KLiThSe3 [Cmcm]
functional: r2SCAN with spin–orbit coupling
valence spin splitting: 0.00 meV
valence spin splitting coefficient α: 0.00 eV Å
conduction spin splitting: 0.00 meV
conduction spin splitting coefficient α: 0.00 eV Å

Rb3InS3 [C2/m]
functional: r2SCAN+rVV10
hole mass (at 9° from [101]): 3.7 m_e
hole mass (along b): 8.3 m_e
hole mass (at 16° from [10−1]): 21 m_e

BaNdZn3GaO7 [P63mc]
functional: DFT-r2SCAN
bulk modulus: 123 GPa

Ba2LaIn2Sb4 [C2/m]
functional: r2SCAN+rVV10
mean Bader basin volume (Ba): 30.6 Å³
mean Bader basin volume (La): 24.4 Å³
mean Bader basin volume (In): 25.6 Å³
mean Bader basin volume (Sb): 44.0 Å³

Hg2NBr [P63/mmc]
functional: r2SCAN+rVV10
electrons per atom (filled shells, Hg 5d): 9.8
band centre from the valence band top (filled shells, Hg 5d): -6.09 eV
electrons per atom (filled shells, N 2p): 4.5
band centre from the valence band top (filled shells, N 2p): -3.87 eV
electrons per atom (filled shells, Br 4p): 5.8
band centre from the valence band top (filled shells, Br 4p): -0.93 eV

Zr2VAg [P4/mmm]
functional: DFT-r2SCAN
volume: 19.6 Å³/atom

Cs2NaNdF6 [Fm-3m]
functional: DFT-r2SCAN
remark: 4f levels left out
energy above hull: 15 meV/atom
density: 4.69 g/cm³

BaGaSn [P63/mmc]
functional: DFT-r2SCAN
volume: 31.9 Å³/atom

Hf8C5N3 [R-3m]
functional: DFT-r2SCAN
reflectance (450 nm): 27 %
reflectance (550 nm): 21 %
reflectance (633 nm): 27 %
reflectance (650 nm): 29 %

Nb2Ni2Sn [Cmmm]
functional: DFT-r2SCAN
absorption of a small sphere in water (400 to 700 nm): 10 μm²/μm³
absorption of a small sphere in water (700 to 1350 nm): 4.2 μm²/μm³

NiPt2Sn4 [R-3m]
functional: DFT-r2SCAN
states at the Fermi level per eV per atom of its element (Ni 3d): 0.47
states at the Fermi level per eV per atom of its element (Pt 5d): 0.18
states at the Fermi level per eV per atom of its element (Sn 5s): 0.058
states at the Fermi level per eV per atom of its element (Sn 5p): 0.26

CuPaS3 [Cmcm]
functional: DFT-r2SCAN
distance to the next valence band: 0.53 eV

Na2LaYO4 [P2/m]
functional: r2SCAN with spin–orbit coupling
valence spin splitting: 0.00 meV
valence spin splitting coefficient α: 0.00 eV Å
conduction spin splitting: 0.00 meV
conduction spin splitting coefficient α: 0.00 eV Å

Cs3Cr2I9 [R-3c]
functional: r2SCAN+U+rVV10 shifted to the HSE06 gap
refractive index at long wavelengths: 2.17
electronic permittivity: 4.73
refractive index at 589 nm: 2.78
birefringence at long wavelengths: 0.035
birefringence at 589 nm: 0.179
onset of direct absorption at 1 per μm: 2.04 eV

YAlO3 [Cmcm]
functional: DFT-r2SCAN
volume: 12.8 Å³/atom
expt.: YAlO3 (P63/mmc): volume = 12.34 Å³/atom (diffraction)

Ra5TeS4 [C2/m]
functional: r2SCAN+rVV10
volume: 37.8 Å³/atom

Mg2In2Te5 [P-3m1]
functional: r2SCAN+rVV10
field gradient Vzz (Mg): 0.23 ×10²¹ V/m²
field gradient's asymmetry (Mg): 0.00
quadrupole coupling size (Mg): 1.08 MHz
highest NQR line (Mg): 0.325 MHz
field gradient Vzz (In): -8.96 ×10²¹ V/m²
field gradient's asymmetry (In): 0.00

Sr2RhAuC [P4/mmm]
functional: DFT-r2SCAN
width of hyperbolic range: 0.00 eV
mean interband ε2 from 800 to 2500 nm: 8.3

TlCoCl3 [P63/mmc]
functional: r2SCAN+U
remark: elastically unstable
density: 4.96 g/cm³

Nb4VMo3 [Pmmm]
functional: DFT-r2SCAN
elastic constant (C44): 110 GPa
elastic constant (C55): 52.1 GPa
elastic constant (C66): 54.3 GPa

Ba2Pt5Cu5 [Pmmm]
functional: DFT-r2SCAN
states at the Fermi level: 0.29 per eV per atom

LaAsO3 [R3m]
functional: DFT-r2SCAN
electron density of states mass: 2.4 m_e
effective density of conduction states at 300 K: 9.2e+19 per cm³
distance to the next conduction band: 0.73 eV
hole mass: 9.3 m_e
hole density of states mass: 30 m_e
effective density of valence states at 300 K: 4.2e+21 per cm³

Mn5O8 [R-3m]
functional: r2SCAN+U shifted to the HSE06 gap
calculated onset above band gap: 0.92 eV
onset of direct absorption at 10 per μm: 2.57 eV
direct absorption at 589 nm: 3.6 per μm
efficiency of an ideal solar cell 0.5 μm thick by direct absorption: 10.4 %

FeAs4 [C2221]
functional: DFT-r2SCAN
field gradient Vzz (Fe): -3.02 ×10²¹ V/m²
field gradient's asymmetry (Fe): 0.22